Simulation summary

ScPb$_2$SbO$_6$ [P4/mmm] by r2SCAN+rVV10 => lowest optical phonon at the zone centre (negative if imaginary) -131.4 cm⁻¹
pyrite-type GeO$_2$, at 3 GPa by CHGNet 0.3.0+D3(BJ) (machine-learned potential) (remark: without LO-TO splitting) => highest zone-center phonon 700 cm-1 [experimental value: GeO2 (rutile-type, P42/mnm) at ambient pressure: highest zone-centre phonon = 873 cm⁻¹ (300 K, micro-Raman spectroscopy)]